## Ru2Co3Rh in Pmm2
MS1 results
computed energy gap: 0.0 eV

## NiAs-type zirconium monotelluride in P63/mmc
PBEsol results
cell volume per atom: 23 Å^3/atom
measured: volume = 22.75 Å³/atom (diffraction)

## orthorhombic SrNiGa2 in Cmcm
PBEsol results
enthalpy of formation: -0.4 eV per atom

## trigonal CoNi2Sn3 in P-3m1
HSE06 results
remark: doubtful: it relaxed to a cell whose proportions differ from the given one's by over 8%; without LO-TO splitting
highest-frequency Γ mode without LO–TO splitting: 187 cm^-1

## MgIrZn2O6 in R3, at 15 GPa
MS1 results
DOS near E_F (about ±0.2 eV): 0.586 states/eV per atom

## monoclinic Cu2Te2Se in C2/m
AM05 results
remark: doubtful: it includes the strain energy of another functional's geometry
enthalpy of formation: 0.0 eV per atom

## tetragonal Ti5WCo4 in P4/mmm
r²SCAN results
DOS near E_F (about ±0.2 eV): 0.970 states/eV per atom

## monoclinic PtNb2S4Se2 in C2/m, +1.2% biaxial strain in the (010) plane
SOGGA11 results
DOS near E_F (about ±0.2 eV): 0.181 states/eV per atom

## monoclinic CdSbO2F in P21/m, -2% uniaxial strain along [010]
HSE06+D3 results
electron effective mass: 1.10 mₑ

## LaCuOS in P4/nmm
GW (G0W0 from HSE06) results
computed energy gap: 3.1 eV
measured: band gap = 3.1 eV

## 1T-MnTe2 in P-3m1
LDA results
cell volume per atom: 22 Å^3/atom
measured: MnTe2 (Pa-3): volume = 27.89 Å³/atom (diffraction)

## tetragonal AuInSn4 in I-4m2
r²SCAN results
DOS near E_F (about ±0.2 eV): 0.533 states/eV per atom

## La4Ru4AlGa in C2, -1.2% biaxial strain in the (100) plane
r2SCAN+SOC results
DOS near E_F (about ±0.2 eV): 0.487 states/eV per atom

## trigonal Ti3TaTl2C2 in P3m1
GAM results
enthalpy of formation: -0.1 eV per atom

## RuCo2Ni2Si10 in R3m, -3.6% biaxial strain in the (0001) plane, other dimensions held
r²SCAN results
average nearest-neighbor distance ⟨d_NN⟩: 2.246 Å
shortest Ni nearest-neighbour distance: 2.237 Å
maximum first-shell bond length around nickel: 2.358 Å

## orthorhombic Ga2AlN3 in C222
PET-OMat-S (machine-learned potential) results
enthalpy of formation: -0.8 eV per atom

## Zr2Mn6B in Fm-3m, spins up-up-down
WC results
remark: doubtful
net magnetic moment μ: 0.4 μB per atom

## monoclinic CoPdNi2Si4 in Pm, -1.5% biaxial strain in the (001) plane
GFN1-xTB (tight binding) results
strain energy E_s: 3.481 meV per atom
half-trace of the in-plane stress tensor (compression negative): -2.620 GPa

## monoclinic C20H14N2S6 in P21/c, at 1.5 GPa
r2SCAN+D3(BJ) results
a-axis lattice constant: 11.79 Å
cell length b: 4.476 Å
unit-cell edge length c: 17.63 Å
crystal density: 1.762 g/cc
average nearest-neighbor distance ⟨d_NN⟩: 1.237 Å
shortest H nearest-neighbour distance: 1.081 Å
measured: C20H14N2S6 (P21/c): a = 11.984, b = 4.793, c = 18.29 Å (single crystal, 271 K, single-crystal X-ray diffraction, on the paper's own axes)

## cubic Cs2LiCoC6N6 in Fm-3m
PBEsol results
cell volume per atom: 18 Å^3/atom

## tetragonal Ti4Ag3AuZn8 in I4/mmm
PBEsol results
a-axis lattice constant: 7.961 Å
unit-cell edge length c: 7.712 Å
crystal density: 8.392 g/cc
average nearest-neighbor distance ⟨d_NN⟩: 2.760 Å

## tetragonal CoRuNi4Zn2C2 in I4/mmm
PET-OMat-S (machine-learned potential) results
cell volume per atom: 11 Å^3/atom

## tetragonal LaRuGe3 in I4mm
LDA results
computed energy gap: 0.0 eV

## Ag5Ga3 in C2/m
HSE03 results
computed energy gap: 0.0 eV